Computed values

1. Mn2CrSn in F-43m: HSE06 cell volume per atom 19.0 Å3/atom
2. chlorine in P21/c, at 3 GPa: rVV10 cell volume per atom 22.6 Å3/atom [measured: Cl (Cmce) at ambient pressure: volume 29.12 Å³/atom (160 K, diffraction)]
3. Mg3Pt2Au in P4/mmm: r2SCAN cell volume per atom 16.1 Å3/atom
4. GaAl3As2PSb in Cm: mBEEF (remark: doubtful: the cell isn't fully relaxed) cell volume per atom 23.8 Å3/atom
5. InAlGa2As2Sb2 in Pm: PBEsol cell volume per atom 27.0 Å3/atom
6. BeInAlTeSe3 in P1, at 6 GPa: r2SCAN cell volume per atom 23.3 Å3/atom
7. 3C-silicon carbide: r2SCAN cell volume per atom 10.3 Å3/atom [measured: volume 10.35 Å³/atom (diffraction)]
8. Mg8Cu2AlZn in P422: MS-PBEl cell volume per atom 19.4 Å3/atom
9. InAl2P3 in P3m1: r2SCAN cell volume per atom 22.1 Å3/atom
10. Ni5Al3 in Cmmm, biaxially strained by -1% in the (100) plane: r2SCAN+rVV10 cell volume per atom 11.2 Å3/atom
11. Pd5Pt in P4/mmm: HSE06 (remark: doubtful: it relaxed to a cell whose proportions differ from the given one's by over 8%) cell volume per atom 14.9 Å3/atom
12. La4Mg3Ga in R-3m, -1.5% uniaxial deformation along [1-100]: MACE-MPA-0 (machine-learned potential) cell volume per atom 29.6 Å3/atom
13. Ta2RuAlN2 in P4/nmm: PET-MAD-S 1.6 (machine-learned potential) cell volume per atom 12.6 Å3/atom
14. Pd4AlGa3 in Im-3m: r2SCAN cell volume per atom 14.4 Å3/atom
15. Ag2PdSn in P4/mmm: LDA cell volume per atom 16.6 Å3/atom
16. lanthanum niobate in I41/a: HSE06 cell volume per atom 14.1 Å3/atom [measured: LaNbO4 (C2/c): volume 13.85 Å³/atom (diffraction)]
17. K4AuCl3 in Pm-3m: LDA cell volume per atom 29.2 Å3/atom
18. RbMg4Sb3 in P4/mmm, at 2 GPa: PBEsol cell volume per atom 28.4 Å3/atom
19. SrBO3 in P1: r2SCAN cell volume per atom 13.7 Å3/atom
20. TaVB4 in P6/mmm, SL with (m, n) = (2, 2): rSCAN cell volume per atom 8.5 Å3/atom
21. palladium selenate in C2/c, +3.6% uniaxial deformation along [100]: SevenNet-l3i5 (machine-learned potential) cell volume per atom 16.9 Å3/atom
22. LaSH in P-6m2: HISS cell volume per atom 18.2 Å3/atom
23. BiAsS3 in Pmn21: r2SCAN+D3(BJ) cell volume per atom 24.0 Å3/atom
24. Gd2Si2O7 in C2/m, at 5 GPa: PBEsol cell volume per atom 12.9 Å3/atom [measured: Gd2Si2O7 (P-1) at ambient pressure: volume 12.29 Å³/atom (diffraction)]